First-principles data

K3SrMg2Cl9 [P-3m1] | DFT-HSE06 | computed E_g^dir 6.19 eV | bandgap calculated with spin–orbit coupling (SOC) 6.09 eV
Ta7Fe3B8 [P6/mmm] | DFT-r2SCAN | V/N 10.9 Å3/atom [lab value: volume 10.86 Å³/atom (295 K, diffraction)]
Cs₄O₄Rh [I4/m, No. 87] | DFT-HSE06 | computed E_g^dir 2.60 eV
Ag₂ErTe₄Tm [Cmm2, No. 35] | r2SCAN+rVV10 shifted to the HSE06 gap | refractive index n_a at 589 nm 3.75 | refractive index for 589 nm light polarised parallel to the b-axis 3.75 | index of refraction along c at a wavelength of 589 nm 3.70